Simulation summary

Task: estimate the HSE03 result for Ge3Si3N8 [Pm].
Answer: computed maximum bandgap in the neighbourhood of the Fermi energy 4.688 eV and computed occupied-unoccupied gap 4.688 eV

In experiments on undoped Si3N4 (P31c), the optical gap is 5.6 eV (powder, diffuse reflectance edge).
Q: What does PBE0@PBE give for C$_\text{N}$ (site 1 of 4) in alpha-trisilicon tetranitride (1 in 16)?
A: The computed maximum bandgap in the neighbourhood of the Fermi energy is 3.445 eV, the computed occupied-unoccupied gap is 3.064 eV, the net spin magnetic moment per cell is 1 μ_B and the maximum spin magnetic moment on a single atom is 0.229 μ_B.

Task: estimate the HSE06 result for neutral Ge$_\text{Si}$ (next to 1 Ge and 3 Si) in Si$_{7}$Ge [P$\bar{4}$3m] (32-atom cell).
Answer: computed maximum bandgap in the neighbourhood of the Fermi energy 0.989 eV and computed occupied-unoccupied gap 0.989 eV

When KI (Fm-3m) is measured, the band gap is 6.3 eV.
Q: What does HSE06@PBE give for KI (potassium iodide) [Pm$\bar{3}$m]?
A: The computed maximum bandgap in the neighbourhood of the Fermi energy is 4.336 eV and the computed occupied-unoccupied gap is 4.336 eV.

Task: estimate the r2SCAN result for Pb$_{2}$ZrTiO$_{6}$ (lead zirconate titanate 50/50) [I4mm].
Answer: computed maximum bandgap in the neighbourhood of the Fermi energy 2.621 eV and computed occupied-unoccupied gap 2.621 eV

Q: What does PBE give for LuScTa2O8 [P2]?
A: The computed maximum bandgap in the neighbourhood of the Fermi energy is 4.104 eV and the computed occupied-unoccupied gap is 4.104 eV.

As measured, undoped ZrO2 (tetragonal, P42/nmc) has a band gap of 5.8 eV.
Q: What does HSE06@PBE give for N substituting for O in ZrO2 [P42/nmc] (1 in 16)?
A: The computed maximum bandgap in the neighbourhood of the Fermi energy is 2.975 eV, the computed occupied-unoccupied gap is 1.696 eV, the net spin magnetic moment per cell is 1 μ_B and the maximum spin magnetic moment on a single atom is 0.231 μ_B.

Experiment gives Mg0.5Zn0.5O (alloy) a band gap of 4.5 eV (film, metastable solid solution).
Task: estimate the PBE result for a neutral O vacancy in MgZnO2 [P-4m2] (32-atom cell).
Answer: computed maximum bandgap in the neighbourhood of the Fermi energy 2.151 eV and computed occupied-unoccupied gap 2.151 eV